Calculated properties

- Ni2HTeO6 in P1: r2SCAN formation energy -1.04 eV/atom
- tetragonal Ga4SnSb2Te in I-4: derived from HSE06, and from the study of doping limits (r²SCAN+rVV10, against HSE06's band edges) Fermi energy range ΔEF between the two doping limits 0.13 eV
- monoclinic MoAl35As18P18 in Pm: r²SCANh calculated density 3.14 g cm⁻³, energy above the convex hull of competing phases 50 meV atom⁻¹
- hexagonal antiperovskite Ba3SbN in P63/mmc, temperature: 300, doping: 20: r²SCAN with spin-orbit coupling n-type conductivity mass at 300 K and a doping level of 10²⁰ cm⁻³ 0.51 m_e, power factor S²σ at optimal electron doping at 300 K for a relaxation time of 10 fs 6.6 μW/(cm K²), best-axis power factor S²σ at optimal electron doping at 300 K for a relaxation time of 10 fs 8.5 μW/(cm K²), inertial (conductivity) effective mass at 300 K with 10²⁰ holes/cm³ 0.50 m_e, maximum p-type power factor at 300 K (τ = 10 fs) 2.5 μW/(cm K²), (S²σ)_max for hole doping along the highest-PF axis (CRTA, τ = 10 fs, T = 300 K) 3.1 μW/(cm K²)
- monoclinic ordered TiGe0.25Si0.75 in P2_1/m: r2SCAN calculated density 4.81 g cm⁻³, energy above the convex hull of competing phases 14 meV atom⁻¹, cohesive energy of the solid 5.33 eV/atom, total DOS at the Fermi energy 0.23 per eV per atom
- orthorhombic Ti2Co3Pt3 in Pmmm: r2SCAN volume per atom 13.4 A^3/atom
- cubic Ta2NbRe in Fm-3m, (110) surface: r2SCAN (remark: on (110), O next to Nb and Ta, H to Nb and Re) ΔE‡_diss(H2O*, r²SCAN) 0.33 eV, r²SCAN transition state energy for dissociative chemisorption of H2O -0.506 eV
- orthorhombic RbSmGeSe4 in P2_12_12_1: HSE06+D3 (remark: 4f levels left out) theoretical bandgap 2.45 eV; vs experiment: band gap 2.2 eV
- triclinic Bi14WO24 in P1: HSE06 theoretical bandgap 3.80 eV
- orthorhombic ZrSn2O6 in Pbcn: HSE06 theoretical smallest direct gap 4.33 eV
- orthorhombic BaIn4Te7 in Pmn2_1: r²SCAN+rVV10 modulus of rigidity 5 GPa, tensile modulus 14 GPa
- orthorhombic Ni6SiB2 in Immm, neon at an interstitial site (Ne_i): r2SCAN binding energy Eb of one inserted Ne atom -6.26 eV, effective volume of one added neon atom 15.9 Å3, change in total cell magnetisation on addition of one neon atom 0.00 μB